BaTa₃Zn₅ (space group #164) | r2SCAN (remark: the magnetic order is undecided) | magnetization M: 0.03 μB/atom
Ge₂MoS₇ (space group #7) | r2SCAN+rVV10 | magnetization M: 0.00 μB/atom
TiCrPt₆ (space group #194) | r2SCAN | highest magnetic moment on any atom: 3.22 μ_B | saturation magnetisation μ_0M_s: 0.34 T | magnitude of the spin polarisation of the Fermi-level density of states: 38 % | E(lowest non-FM order) − E(FM): 55 meV per magnetic atom
Y₂IrO₅ (space group #12) | r2SCAN | V/N: 13.3 Å³/atom
inverse Heusler Fe₂CoGe | r2SCAN | highest magnetic moment on any atom: 2.84 μ_B | saturation magnetisation μ_0M_s: 1.49 T | magnitude of the spin polarisation of the Fermi-level density of states: 40 % | E(lowest non-FM order) − E(FM): 100 meV per magnetic atom; vs lab value: saturation moment per atom = 1.35 μB (polycrystal, 5 K, SQUID magnetometry at 5 T)
MgTa (space group #129) | r2SCAN | V/N: 20.1 Å³/atom
Cs₃SI (space group #129) | r2SCAN | mass density: 3.92 g/cm^3 | E_hull (compound itself excluded from the hull): 56 meV/atom | E_coh: 2.65 eV atom⁻¹
Sr7Sc2Ti4V2Sb2O17 (space group I4/mmm) | r2SCAN | ΔHf: -3.02 eV atom⁻¹
Ti₄MoNi₃ (space group #229) | r2SCAN | bulk modulus B: 174 GPa
Fe₂MoO₆ (011̄2) (space group #160) | r2SCAN+U (remark: may be polar) | specific surface energy: 0.42 J m-2
CoSbF₆ (space group #147) | r2SCAN+U+rVV10 | highest magnetic moment on any atom: 2.66 μ_B | saturation magnetisation μ_0M_s: 0.00 T | E(lowest non-FM order) − E(FM): -12.4 meV per magnetic atom
Lu₂MoO₅ (space group #63) | r2SCAN | highest magnetic moment on any atom: 0.59 μ_B | saturation magnetisation μ_0M_s: 0.00 T | magnitude of the spin polarisation of the Fermi-level density of states: 0.00 %
bismuth monochloride (space group #164) | r2SCAN+rVV10 | V/N: 33.3 Å³/atom
HfCrSn₂ (space group #65) | r2SCAN | V/N: 20.5 Å³/atom
Cu3P (space group P63cm), (20-21) surface | r2SCAN+rVV10 | specific surface energy: 1.19 J m-2
AgTiIO₆ (space group #149) | r2SCAN+rVV10 | ΔHf: -1.29 eV atom⁻¹